Calculated properties

Compound  Symmetry  Case  Functional  Remark  Computed E_gap [eV]  experiment
Hf2ZrS5Te  P1  -  HSE06+D3  -  1.41  -
HfPdCuSi2  I-4m2  -  r2SCAN+D3(BJ)-ATM+SOC  -  0.00  -
Sr2CaAsPO8  R3m  -  TASK  -  6.52  -
Ta5Rh  Cmmm  (010) surface, 20.3 Å film  HSE06  -  0.00  -
BaLaNiRuO6(100) slab  I-4  thickness t = 11.1 Å  r2SCAN  -  0.74  -
Ta5WRu4(110) slab  P4/mmm  thickness t = 9.0 Å  r2SCAN  -  0.00  -
wolframite-type FeMoO4  P2/c  (110) surface, 10.7 Å film  SCAN+rVV10  doubtful  0.00  -
ZrNb2Mo(110) slab  P4/mmm  thickness t = 6.8 Å  HSE03  -  0.00  -
Li2Cu2In8As3PS8  Pm  -  HSE06  -  1.11  -
Rh2Sb(100) slab  Pnma  thickness t = 11.4 Å  r2SCAN+D3(BJ)-ATM  -  0.00  -
Mg3BeGe4P8  C2  -  HSE06  -  1.84  -
magnesium orthogermanate(010) slab  Pbam  thickness t = 18.0 Å  LDA  -  3.33  Mg2GeO4 (spinel, Fd-3m): optical gap 5.1 eV (film, spectroscopic ellipsometry)
Fe2Pd8Al  C2/m  (100) surface, 19.8 Å film  HSE06  -  0.00  -
MgHfIr2  Fm-3m  (110) surface, 8.9 Å film  PBEsol  -  0.00  -
RuOsTe4(110) slab  P2/m  thickness t = 9.6 Å  HSE06  -  0.95  -
SrHfSb2  R-3m  (11-20) surface, 8.4 Å film  PBEsol  doubtful: the gap is so narrow that the bands may be crossed or inverted  0.05  -
RbVBr3  -  thin film exposing the (10-10) face, ≈13 Å thick, Rb → Cs substitution at the outermost Rb sites  LDA  -  0.00  -
Sr2TiRuO6  Fm-3m  -  PBEsol+DMFT  -  0.00  -
silver indium ditelluride(010) slab  Pna21  thickness t = 9.1 Å  N12-SX  -  1.92  bulk AgInTe2 (I-42d): band gap 0.96 eV
Hf2CuAgGe4  P-4m2  -  AM05  -  0.00  -
CdHg2S3(010) slab  Imm2  thickness t = 12.4 Å  HSE06  -  1.57  -
MgAg2SiTe4(100) slab  I-42m  thickness t = 6.3 Å  HSE06  doubtful: the cells may differ in a second way, such as a distortion that only some of them made, so their differences needn't come from the stated change  2.54  -
KHI2(100) slab  I4/mcm  thickness t = 7.9 Å  vdW-DF3-opt1  -  4.11  -
Ta4Re3Ir  Pmmm  -  HSE06  -  0.00  -